Task: estimate the revPBE result for Co1 Ni1 Si4 (R$\bar{3}$m, rhombohedral).
Answer: density of states N(E) averaged over approximately E$_{F}$ ± 0.4 eV 0.217 states/eV per atom

Task: estimate the GFN1-xTB (tight binding) result for zinc-blende SiGe (F-43m).
Answer: θ$_{D}$ from the mean sound velocity 384.6 K

Q: What does PBE give for the (10-10) surface of wurtzite LiBr (P63mc) (14.3 Å film)?
A: The ionization potential is 7.1 eV.

Task: estimate the r2SCAN result for the neutral hydrogen self-interstitial ($\mathrm{H_{i}}$) in Ca1 Ga1 Ge1 H1 (P3m1, trigonal) (periodic cell with 36 atoms).
Answer: computed widest band gap in the vicinity of the Fermi level 0.510 eV and computed energy separation between the highest filled and lowest empty states 0.000 eV

Q: What does PBEsol give for In substituting for Zn (site 1 of 5) in MgZn5S3Se3 (P3m1) (1 in 15)?
A: The unit-cell parameter a is 3.946 Å, the c-axis length is 19.48 Å, the average nearest-neighbor distance at the 4-coordinate dopant site is 2.668 Å and the volume change per atom is 2.425 %.

Task: estimate the PBE result for the (110) surface of Si (Ia-3) (14.1 Å film, hydrogen-capped).
Answer: EA 4.3 eV

Q: What does optB86b-vdW give for O2 Ti1 (Pnma, orthorhombic)?
A: The computed E$_{gap}$ is 3.0 eV.
In experiments on O2 Ti1 (phase not stated), the band gap is 3.0 eV (298 K).

Task: estimate the HSE06+D3(BJ) result for the (010) surface of AlH3 (Pnnm) (7.3 Å film) (remark: doubtful: the cells may differ in a second way, such as a distortion that only some of them made, so their differences needn't come from the stated change).
Answer: computed minimum direct band gap 3.842 eV
In experiments on bulk AlH3 (R-3c), the optical gap is 3.72 eV (powder, UV-vis diffuse reflectance absorption edge).

Q: What does LDA give for Al1 As1 Ga1 N1 (Pmm2, orthorhombic)?
A: The density of states N(E) averaged over approximately E$_{F}$ ± 0.4 eV is 0.151 states/eV per atom.

Task: estimate the WC result for a neutral lead-on-selenium antisite ($\mathrm{Pb_{Se}}$) (site 2 of 3) in Pb2 Se1 Te1 (P1, triclinic) (periodic cell with 24 atoms) (remark: doubtful: the moment doesn't fit the electron count, so bands are partly filled on this k-mesh).
Answer: computed energy separation between the highest filled and lowest empty states 0.000 eV

Q: What does r2SCAN give for a neutral vacancy on the sulfur sublattice ($\mathrm{V_{S}}$) (next to 1 Nb and 2 W) in a sheet of Nb1 S4 W1 (vs. pure elements, 36 atoms/cell) (remark: doubtful: it includes the strain energy of another functional's geometry)?
A: The ΔE$_{f}$ is 2.8 eV.

Q: What does PBEsol give for Li1 Na1 Nb1 O6 Ta1 (R3, rhombohedral) (remark: doubtful)?
A: The electron band mass is 1.06 m_0.

Q: What does HSEsol give for a sheet of PbSe (Cmcm) (2 layers)?
A: The computed E$_{gap}$ is 1.5 eV.
Measurements on bulk PbSe (Fm-3m) find a band gap of 0.27 eV (powder, diffuse reflectance).

Task: estimate the rev-vdW-DF2 result for Cl1 N1 Zr1 (R$\bar{3}$m, rhombohedral).
Answer: electron band mass 0.86 m_0

Q: What does LDA give for the (100) surface of Ti5VN6 (C2/m) (18.8 Å film)?
A: The density of states N(E) averaged over approximately E$_{F}$ ± 0.2 eV is 0.477 states/eV per atom.

Task: estimate the PBE result for the (100) surface of marcasite-type FeSe2 (Pnnm) (9.4 Å film) (remark: doubtful).
Answer: work function φ 4.4 eV

Task: estimate the PBE result for Eu substituting for Ba in Ba2YCu3O8 (P4/mmm) (1 in 4).
Answer: density of states N(E) averaged over approximately E$_{F}$ ± 0.4 eV 0.549 states/eV per atom, spin polarization near E$_{F}$ 33.10 %, total magnetic moment per cell 5.812 μ_B and maximum atom-resolved spin moment 6.127 μ_B

Q: What does PBEsol give for CsRb3Ba4I12 (Pm)?
A: The average distance between Cs and its 8 nearest neighbours is 3.877 Å and the average distance between Rb and its 8 nearest neighbours is 3.794 Å.

Task: estimate the r2SCAN result for nitrogen incorporated on the carbon sublattice ($\mathrm{N_{C}}$) (next to 3 Ti and 3 V) in Al2 C2 Ti3 V1 (P3m1, trigonal) (dopant: N, 25%).
Answer: unit-cell parameter a 2.999 Å, c-axis length 13.54 Å, average nearest-neighbor distance at the 6-coordinate dopant site 2.056 Å and volume change per atom -0.900 %

Q: What does HSE06 give for a neutral vacancy on the hydrogen sublattice ($\mathrm{v_{H}}$) in a sheet of H2 O6 V2 Zr1 (periodic cell with 33 atoms) (remark: doubtful)?
A: The computed widest band gap in the vicinity of the Fermi level is 3.438 eV.

Q: What does r2SCAN give for Al1 As6 Ga2 In3 (P1, triclinic)?
A: The E$_{form}$ is -0.4 eV/atom.

Q: What does r2SCAN give for the cuprite Cu$_{2}$O(111) surface (9.8 Å thick layer)?
A: The surface energy σ is 1.0 J/m^2.

Task: estimate the LDA result for the K3 P1(0001) surface (P6$_{3}$/mmc, hexagonal) (9.7 Å thick layer).
Answer: ⟨d$_{NN}$⟩ 3.220 Å, z$_{max}$ − z$_{min}$ of the slab's atomic positions 8.186 Å and separation of the closest pair of atoms 3.165 Å

Q: What does PBEsol give for the orthorhombic WP$_{2}$(010) surface (22.4 Å thick layer)?
A: The work function φ is 4.9 eV.

Task: estimate the PBE+D3(BJ) result for the Al1 In4 P5(100) surface (I$\bar{4}$, tetragonal) (18.5 Å thick layer).
Answer: ionization potential 4.4 eV

Task: estimate the rSCAN result for the Si4 Ta1 Ti1(010) surface (P2$_{1}$/m, monoclinic) (3.6 Å thick layer).
Answer: work function φ 4.5 eV

Task: estimate the PBE result for the (110) surface of YAuPb (F-43m) (7.1 Å film).
Answer: work function φ 4.0 eV

Q: What does WC give for the C3 Hf1 Nb1 Ta1(010) surface (Imm2, orthorhombic) (4.5 Å thick layer)?
A: The density of states N(E) averaged over approximately E$_{F}$ ± 0.2 eV is 0.392 states/eV per atom.

Q: What does HSE06@PBE give for Cd2 Te3 Zn1 (P3m1, trigonal)?
A: The computed widest band gap in the vicinity of the Fermi level is 1.327 eV and the computed energy separation between the highest filled and lowest empty states is 1.327 eV.

Q: What does PBEsol give for Au substituting for W in Mo7W (Im-3m) (1 in 4)?
A: The unit-cell parameter a is 6.268 Å, the average nearest-neighbor distance at the 8-coordinate dopant site is 2.779 Å and the volume change per atom is 0.275 %.

Task: estimate the PBE result for Al2 Cu1 (C2/m, monoclinic).
Answer: unit-cell parameter a 13.89 Å, cell length b 2.808 Å and c-axis length 4.740 Å

Q: What does PBE give for C1 Hf3 N2 (P6$_{3}$22, hexagonal)?
A: The computed E$_{gap}$ is 0.0 eV.